Calculated properties

## perovskite KNiF₃
BEEF-vdW results
calculated Eg^dir: 1.73 eV
expt.: band gap 6.2 eV (cubic perovskite, approximate value)

## wulfenite (PbMoO₄) (No. 88)
r2SCAN0 results
calculated band gap: 4.85 eV

## Ba2TbNbO6 (I4/m)
r2SCAN+rVV10 results
remark: 4f levels left out
calculated Eg^dir: 3.63 eV

## BiTeCl (No. 186)
revPBE+D3 results
length of lattice vector a: 4.228 Å
cell parameter along the c axis: 12.292 Å
expt.: a = 4.241 Å

## B1 NaBr
HSE results
remark: without LO-TO splitting
highest optical phonon frequency at Γ: 126 cm-1
expt.: NaBr (Fm-3m): highest zone-centre phonon 135 cm⁻¹ (film, far-infrared transmission)

## Heusler Co2FeGe (Fm-3m)
revPBE results
magnetization M: 1.44 Bohr magnetons per atom
expt.: net moment 1.44 μB/atom

## Cs₂PdSe₈ (cesium palladium selenide) (No. 142), based on the r²SCAN-rVV10 crystal structure
HISS results
calculated band gap: 2.41 eV

## ScAu (Pm-3m)
HSE results
heat of formation: -0.82 eV per atom
expt.: formation enthalpy -152 kJ/mol, or -0.789 eV/atom

## ErBiW₂O₉ (erbium bismuth tungsten oxide) (No. 62)
rVV10 results
remark: 4f levels left out
calculated band gap: 2.69 eV

## Nd₄InSbS₉ (No. 96)
revPBE results
length of lattice vector a: 10.364 Å
cell parameter along the c axis: 28.311 Å
expt.: a = 10.072, c = 27.829 Å (293 K, diffraction)

## Tl₄PbTe₃ (thallium lead telluride) (No. 140)
r2SCAN0 results
calculated band gap: 1.22 eV
expt.: band gap 0.19 eV (tetragonal, single crystal, ellipsometry / UV-vis diffuse reflectance)

## La-V-Al compound LaV₂Al₂₀ (No. 227)
r2SCANh results
volume per atom: 16.4 Å³/atom
expt.: volume 16.99 Å³/atom (293 K, diffraction)

## hcp Y
rVV10 results
polycrystalline shear modulus G: 27.4 GPa
polycrystalline Young's modulus E: 67.8 GPa
Poisson's ratio of a randomly oriented polycrystal: 0.237
elastic constant C11: 81.3 GPa
elastic constant C12: 24.1 GPa
elastic constant C13: 23.3 GPa
expt.: shear modulus 25.5 GPa (α), Young's modulus 64.8 GPa (hcp), Poisson's ratio 0.243 (α), C11 77.9 GPa (hexagonal, single crystal, 298 K, adiabatic), C12 28.5 GPa (hexagonal, single crystal, 298 K, adiabatic), C13 21 GPa (hcp, single crystal, 350 K)

## NaGe3P3 (Pmc21), on the r2SCAN structure
an optimally tuned hybrid with spin-orbit coupling results
calculated Eg^dir: 2.21 eV

## α-W
optB86b-vdW results
length of lattice vector a: 3.166 Å
expt.: a = 3.16 Å (powder, Debye-Scherrer X-ray diffraction)

## YCl3 (C2/m)
MS2 results
length of lattice vector a: 6.938 Å
unit-cell edge length b: 11.990 Å
cell parameter along the c axis: 6.742 Å
∠(a, c): 109.53 degrees
expt.: a = 6.92, b = 11.94, c = 6.44 Å (diffraction, on the paper's own axes)